Calculations on ZrTi3O8 in C2/m (at 12 GPa) with RPBE yield a calculated band-gap energy of 2.26 eV.

With PBE, we obtain for Cd<sub>3</sub>CTe in Pmmm (pressure: 2 GPa) a unit-cell edge length a of 3.768 Å, a c of 6.985 Å, a calculated density of 6.931 g/cm3, a mean nearest-neighbor separation of 2.426 Å and a relative volume change of -3.700 %.

With rSCAN, we obtain for ordered CdS<sub>0.8</sub>Se<sub>0.2</sub> in I4/mmm an atomic volume of 20.9 Å3/atom.

Calculations on ReCrS<sub>4</sub> in P2/m with PET-OMat-S (machine-learned potential) yield a K<sub>0</sub> of 59 GPa.

With PBE, we obtain for Pd<sub>6</sub>GeSi<sub>2</sub> in P-6 a ΔH<sub>f</sub> of -0.62 eV atom⁻¹.

Calculations on CoIr in R-3m with AM05 (remark: not the ground state) yield an atomic volume of 12.3 Å3/atom.

With AM05, we obtain for Nb<sub>2</sub>ZrPb<sub>3</sub>O<sub>9</sub> in P4/mmm a DOS within ~0.4 eV of E<sub>F</sub> of 0.301 states/eV per atom.

With PBEsol, we obtain for Zr<sub>2</sub>MgO<sub>5</sub> in Cmcm (-1.5% (001) biaxial strain) an electron band mass of 1.30 m0.

Calculations on cubic perovskite PbCsBr<sub>3</sub> (shear strain of +2.25% between the [001] and [110] directions) with PBE+SOC (remark: doubtful: the differences between the cells may be largely numerical noise or rounding) yield an electron band mass of 0.11 m0.

With PBE, we obtain for zinc blende AlP in F-43m (-2.4% (110) biaxial strain) a total energy per atom referenced to zero strain of 13.24 meV atom⁻¹ and a half-trace of the in-plane stress tensor (compression negative) of -4.226 GPa.

With PBE+U, we obtain for V<sub>2</sub>FeMgO<sub>6</sub> in P1 an atomic volume of 10.5 Å3/atom.

With MACE-MPA-0 (machine-learned potential), we obtain for La<sub>8</sub>N<sub>4</sub>O<sub>3</sub>Se<sub>3</sub> in Pm an atomic volume of 22.7 Å3/atom.

With RPBE, we obtain for cubic ZrC (+4.5% axial strain in the [001] direction) an atomic volume of 13.6 Å3/atom. Experiment gives unstrained ZrC (Fm-3m) a volume of 12.98 Å³/atom (298 K, diffraction).

With HSE06, we obtain for GeTiO<sub>3</sub> in Pm-3m a calculated band-gap energy of 3.18 eV.

With PBE, we obtain for ordered Ti<sub>0.5</sub>Zr<sub>0.5</sub>O<sub>2</sub> in P2<sub>1</sub>/m a mean Ti-site bond distance (CN = 4) of 1.954 Å.

With PBEsol, we obtain for ZrHf<sub>2</sub>GeO<sub>8</sub> in Pmm2 a ΔH<sub>f</sub> of -2.94 eV atom⁻¹.